First-principles data

crystal, symmetry, system, functional, result, measured
stannite ZnAg2SiSe4, -, -, HSE06, calculated minimum direct band gap 1.495 eV, -
trigonal ordered BaAl0.5Ga0.5SnH, P3m1, +1.5% uniaxial strain along [0001], r2SCAN, calculated minimum direct band gap 0.710 eV, -
Ga4AlAs3Sb2, Imm2, -, HSE06, calculated minimum direct band gap 0.967 eV, -
Rb2K2AgAuP2, Pm, "+1.5% biaxial strain in the (010) plane, other dimensions held", PBEsol, calculated minimum direct band gap 1.019 eV, -
orthorhombic Pb2CaTe3, Immm, +1% uniaxial strain along [010], TASK, calculated minimum direct band gap 2.210 eV, -
orthorhombic IF5, Cmc21, -, GLLB-SC, calculated minimum direct band gap 7.567 eV, -
NaSbO2, C2/c, -, PBEsol, calculated minimum direct band gap 1.255 eV, -
monoclinic SbCl5, P21/c, at 1 GPa, HISS, calculated minimum direct band gap 3.596 eV; m_h* (harmonic average over directions) 2.035 mₑ, -
orthorhombic C8H6Cl2N2, Pca21, -, MS-PBEl, calculated minimum direct band gap 3.502 eV, "optical gap = 3.8 eV (single crystal, along b, 294 K, polarized transmittance)"
rhombohedral Y2C3N6, R-3c, -, r2SCAN, calculated minimum direct band gap 4.506 eV, -
monoclinic BiIn2LaSe4, P2/m, -, HSE06, calculated minimum direct band gap 0.919 eV; median energy of optical transitions 3.255 eV, -
monoclinic GeSb2SeTe3, Pm, -1% biaxial strain in the (001) plane, HSE06, calculated minimum direct band gap 0.472 eV, -
trigonal ZrCaN2O8, P-3, -, r2SCAN, calculated minimum direct band gap 3.774 eV, -
monoclinic C12H30I4N2, C2/m, at 1.5 GPa, HSE06, calculated minimum direct band gap 2.880 eV, -
cubic TaKO3, Pm-3m, +1% biaxial strain in the (110) plane, HSEsol, calculated minimum direct band gap 3.966 eV, "unstrained TaKO3 (Pm-3m): smallest direct gap = 4.35 eV (single crystal, spectroscopic ellipsometry)"
Cd6S5Te, R3, +0.5% uniaxial strain along [1-100], r²SCANh, calculated minimum direct band gap 1.924 eV, -